First-principles data

When GeS2 (P21/c) is measured, the formation enthalpy is -0.431 eV per atom (at 298 K, by fluorine bomb calorimetry). We ran r²SCAN+rVV10 on tetragonal GeS2 [I-42d] and found that its formation energy from the elements is -0.40 eV/atom.
We ran r²SCAN on FeCoPd2 [P4/mmm] and found that its net magnetization is 1.47 μ_B/atom.
We ran r²SCAN+U+rVV10 on FeSb2C6O6F12 [P4/mnc] and found that its ρ is 3.01 g/cm^3 and its decomposition energy (negative if stable) is 249 meV/atom.
We ran r²SCAN on CuBe₂BS₄ [I-42m] (remark: without LO-TO splitting) and found that its highest-frequency Γ mode without LO–TO splitting is 664 1/cm.